Simulation summary

ZrSnSe2Te2 (space group P-3m1)
functional: r2SCAN+D3(BJ)
lattice constant a: 3.934 Å
lattice constant c: 13.07 Å
density: 5.907 g/cm³
mean distance to the nearest neighbour: 2.815 Å
shortest distance from Sn to its first shell of neighbours: 2.906 Å
longest distance from Sn to its first shell of neighbours: 2.906 Å

C10H14O4Pt (space group P-1), -1.6% biaxial strain parallel to (001)
functional: HSE06+D3
lattice constant a: 5.695 Å
lattice constant b: 6.775 Å
lattice constant c: 7.929 Å
density: 2.464 g/cm³
mean distance to the nearest neighbour: 1.171 Å
shortest distance from Pt to its first shell of neighbours: 1.978 Å
experiment: C10H14O4Pt (P-1): a = 5.724, b = 7.075, c = 7.942 Å (single crystal, 200 K, single-crystal X-ray diffraction, on the paper's own axes)